Calculated properties

## MgZnO2 in P-4m2, +1% biaxial strain in the (001) plane
SevenNet-l3i5 (machine-learned potential) results
mean atomic volume: 12 Å³/atom

## NiSi in P6_3/mmc, started as wurtzite
TPSS results
remark: doubtful: it includes the strain energy of another functional's geometry
relative energy vs. the P213 polymorph: 518.6 meV/atom

## Ge2N2O in Cmc2_1
PBE results
mean atomic volume: 14 Å³/atom
experiment: volume 13.68 Å³/atom (diffraction)

## InAl2NAs2 in I-4m2
PET-OMat-S (machine-learned potential) results
stiffness matrix element C44: 41.95 GPa

## Li6CoPb2 in P-62m
PET-OMat-S (machine-learned potential) results
stiffness matrix element C44: 4.19 GPa
Poisson's ratio (Hill): 0.312

## TaNbP2 in Pc
LDA results
remark: doubtful: it includes the strain energy of another functional's geometry
E_form: -1.1 eV atom⁻¹

## CsCl-type CsBr in Pm-3m
PBEsol results
arithmetic mean of the Voigt and Reuss shear moduli: 9.51 GPa
E_VRH: 23.78 GPa
stiffness matrix element C11: 31.24 GPa
stiffness matrix element C12: 8.19 GPa
stiffness matrix element C44: 8.36 GPa
experiment: shear modulus 8.6 GPa, Young's modulus 23.4 GPa (polycrystal, 220 K, Hill average computed from single-crystal elastic constants), C11 31 GPa (cesium chloride, single crystal), C12 8.07 GPa (CsCl type, single crystal, 298 K), C44 7.47 GPa (single crystal, 300 K)

## TbSnAs in P-6m2
PBEsol results
D_calc: 7.990 g/cm^3
mean nearest-neighbour distance: 2.934 Å
a-axis lattice constant: 4.745 Å
unit-cell edge length c: 3.757 Å
average nearest-neighbor distance at the 3-coordinate Sn site: 2.740 Å

## TaNbO4 in Cmmm, at 5 GPa
PBEsol results
a-axis lattice constant: 6.932 Å
b-axis lattice constant: 6.941 Å
unit-cell edge length c: 2.859 Å
D_calc: 8.156 g/cm^3
mean nearest-neighbour distance: 1.998 Å
minimum distance from Nb to its nearest neighbors: 2.010 Å

## NbN in Fm-3m, at 12 GPa
PBE results
a-axis lattice constant: 4.366 Å
D_calc: 8.535 g/cm^3
mean nearest-neighbour distance: 2.183 Å
minimum distance from N to its nearest neighbors: 2.183 Å
longest N–X distance (X = first-shell neighbor): 2.183 Å
volumetric strain: -3.531 %
experiment: NbN (δ, NaCl type, Fm-3m) at ambient pressure: a = 4.388 Å (N-deficient, NbN0.88-NbN0.98); NbN (δ, cubic, B1 (rock-salt), Fm-3m) at ambient pressure: density 8.47 g/cm³ (calculated from X-ray lattice constants)

## GeBiSbSe4 in R3m
rev-vdW-DF2 results
E_form: -0.3 eV atom⁻¹

## Ta5As6 in P6_3/mcm
SevenNet-0 (machine-learned potential) results
lowest zone-centre optic mode frequency (negative when imaginary): -65.08 cm⁻¹